DFT results

| Compound | Space group | Case | experimental value | Theory | Remark | Ionization energy [eV] |
|---|---|---|---|---|---|---|
| marcasite-type OsP₂ | Pnnm | (010) surface plane, 17.7 Å thick layer | - | HSE06 hybrid DFT | - | 5.99 |
| Cd₂ZnSe₂Te | P3m1 | (11-20) surface plane, 6.6 Å thick layer | - | GGA-PBE | - | 5.52 |
| PtZrS₂Se₂ | Pm | two-dimensional (2D) nanosheet, 4 ML | - | r2SCAN+rVV10 | doubtful | 5.40 |
| CsICl2 | R-3m | (11-20) surface, 9.0 Å film | - | HSE06@PBE | - | 6.37 |
| In2AsSb | P3m1 | (11-20) surface, 8.9 Å film | - | r2SCAN meta-GGA | - | 5.13 |
| BiTeCl | P6₃mc | two-dimensional (2D) nanosheet, layer number N = 1 | - | PBE+D3(BJ) | doubtful | 6.83 |
| alpha-cristobalite SiO2 | P43212 | (001) surface, 7.0 Å film | SiO2 (amorphous): ionisation energy 9.4 eV | HSE06@PBE | - | 9.45 |
| 2H-WTe₂ | P6₃/mmc | two-dimensional (2D) nanosheet, 2 ML | - | vdW-DF-cx | - | 4.79 |
| TaNbO5 | Pmn21 | (100) surface, 7.6 Å film | - | DFT-LDA | - | 6.76 |
| GaLiSSe | Pmn2₁ | (100) surface plane, 3.9 Å thick layer | - | HSE06@PBE | - | 6.65 |
| Hf₂MgN₃I | P4/mmm | (110) surface plane, 6.7 Å thick layer | - | GGA-PBE | - | 4.85 |
| CdI2-type SnSe₂ | - | two-dimensional (2D) nanosheet, 2 ML | - | PBE0@PBE | - | 6.76 |
| zinc-blende CdS | F-43m | (110) surface, 6.2 Å film | CdS (phase not stated): ionisation energy 6.7 eV (single crystal, (110) face, 1x1 surface) | DFT-LDA | - | 6.07 |
| InGaPAs | R3m | (11-20) surface, 4.0 Å film | - | WC | - | 5.28 |
| InAs | - | (110) film, about 11 Å thick | - | GGA-PBE | - | 4.84 |
| B4 ZnO | - | (10-10) surface plane, 5.6 Å thick layer | ionisation energy 7.82 eV ((10-10) face) | GGA-PBEsol | - | 5.89 |
| Na2Te | Pnma | (010) surface, 7.2 Å film | - | GGA-PBE | - | 4.54 |
| cubic PtK₂Br₆ | - | (111) surface plane, 17.3 Å thick layer | - | DFT-LDA | - | 6.28 |
| ceria (CeO₂) | - | (111) surface plane, 12.5 Å thick layer | CeO2 (Fm-3m): ionisation energy 7.55 eV (film, (111) face, photoelectron spectroscopy) | GGA-PBEsol | - | 6.33 |
| SnGeO₄ | P-42₁m | (100) surface plane, 6.9 Å thick layer | - | PBE0@PBE | - | 9.73 |
| 3C-SiC | - | (110) surface plane, film thickness: 7.7 Å, termination: H | - | r2SCAN meta-GGA | - | 5.30 |
| Al₂PSb | P3m1 | (11-20) surface plane, 18.4 Å thick layer | - | HSE06@PBE | - | 4.93 |
| wurtzite InSb | - | (11-20) surface plane, 7.0 Å thick layer | InSb (F-43m): ionisation energy 4.8 eV (sum of gap and electron affinity) | GGA-PBE | - | 4.92 |
| ZnHg₄Te₅ | Imm2 | (100) surface plane, 4.5 Å thick layer | - | optB88-vdW | - | 5.18 |